{"formula": "B2PN", "sg": "P-4m2", "case": "-2.4% biaxial strain parallel to (001)", "xc": "GW (G0W0 from PBE)", "calculated smallest direct gap [eV]": 1.220}
{"formula": "Ga2AlPAs2", "sg": "P3m1", "case": "-1.2% [0001] uniaxial strain", "xc": "GW (G0W0 from LDA)", "calculated smallest direct gap [eV]": 1.203}
{"formula": "ordered Ba0.5Sr0.5TiO3", "sg": "Fm-3m", "xc": "revPBE", "calculated smallest direct gap [eV]": 1.822, "experiment": "Ba0.5Sr0.5TiO3 (alloy, Pm-3m): smallest direct gap = 3.96 eV (film, optical transmittance)"}
{"formula": "2H delafossite AgAlO2", "case": "under 8 GPa", "xc": "HSE06", "calculated smallest direct gap [eV]": 4.136}